Calculated properties

crystal; symmetry; case; functional; remark; result; experiment
Sn; P4/nmm, #129; -; DFT-PBEsol; -; "density of states within about 0.4 eV of the Fermi level 0.555 states/eV per atom; highest zone-centre vibration of the computed cell 120.9 cm⁻¹"; -
CuAgAs₂Se₂; Pmn2₁, #31; at the lattice parameters of AgCuAs₂S₂; PBE+D3(BJ); -; density of states within about 0.4 eV of the Fermi level 0.145 states/eV per atom; -
Mo2Cr2CN3; P3m1; -; DFT-PBE; -; density of states within about 0.4 eV of the Fermi level 0.518 states/eV per atom; -
CrHfC; Pnma, #62; at the lattice parameters of HfMoC; DFT-PBEsol; -; density of states within about 0.4 eV of the Fermi level 0.743 states/eV per atom; -
Pt2TeSe3; P2/m; +2% biaxial strain in the (001) plane, other dimensions held; DFT (LDA); doubtful; density of states within about 0.4 eV of the Fermi level 0.289 states/eV per atom; -
In₂Ir; Fddd, #70; (010) plane strained biaxially by +1.6%; DFT-PBE; -; "density of states within about 0.4 eV of the Fermi level 0.558 states/eV per atom; energy relative to the unstrained cell 5.501 meV/atom; mean in-plane stress, positive in tension 2.657 GPa"; -
Ta₂Si₄C₃Ge₃; P3m1, #156; -; rev-vdW-DF2; -; density of states within about 0.4 eV of the Fermi level 0.337 states/eV per atom; -
TiNbSi₄; C2/m, #12; -; LAK; -; density of states within about 0.4 eV of the Fermi level 0.345 states/eV per atom; -
MnB₂; P6/mmm, #191; -; AM05; -; "density of states within about 0.4 eV of the Fermi level 0.280 states/eV per atom; largest spin moment on one atom 2.168 μB"; ordered moment 2.6 μB (for Mn, 77 K)
Mo₃TaS₈; P6̄m2, #187; under uniaxial strain of +4.5% in the [0001] direction; DFT (LDA); -; density of states within about 0.4 eV of the Fermi level 0.174 states/eV per atom; -
CrNbS4; Cmmm; no spin; DFT-r2SCAN; -; density of states within about 0.4 eV of the Fermi level 0.772 states/eV per atom; -
Sn₃Fe₁₃; Pm3̄m, #221; -; DFT-PBEsol; -; "density of states within about 0.4 eV of the Fermi level 0.888 states/eV per atom; spin polarisation near the Fermi level -25.35 %; largest spin moment on one atom 2.624 μB"; -
Ti5RuAl10; P4mm; -; WC; -; density of states within about 0.4 eV of the Fermi level 0.538 states/eV per atom; -
Si2CGe; P3m1; +1.5% biaxial strain in the (0001) plane; GFN1-xTB (tight binding); -; "density of states within about 0.4 eV of the Fermi level 0.056 states/eV per atom; energy relative to the unstrained cell 4.785 meV/atom; mean in-plane stress, positive in tension 3.108 GPa"; -
BiGa; P4/nmm, #129; -; DFT-PBEsol; -; "density of states within about 0.4 eV of the Fermi level 0.341 states/eV per atom; Drude plasma energy (mean over directions) 4.356 eV; Drude plasma energy (in the basal plane) 4.724 eV; Drude plasma energy (along c) 3.505 eV; resistivity times mean free path, ρλ (mean over directions) 24.09 10⁻¹⁶ Ω m²; resistivity times mean free path, ρλ (in the basal plane) 21.74 10⁻¹⁶ Ω m²"; -
Sr4Fe4O11; Cmmm; -2% uniaxial strain along [001]; DFT-r2SCAN; -; "density of states within about 0.4 eV of the Fermi level 0.193 states/eV per atom; spin polarisation near the Fermi level -39.04 %; largest spin moment on one atom 3.824 μB; energy relative to the unstrained cell 4.189 meV/atom; uniaxial stress, positive in tension -5.398 GPa"; unstrained Sr4Fe4O11 (orthorhombic oxygen-vacancy-ordered perovskite, Cmmm): ordered moment 3.55 μB (powder, for Fe, neutron diffraction)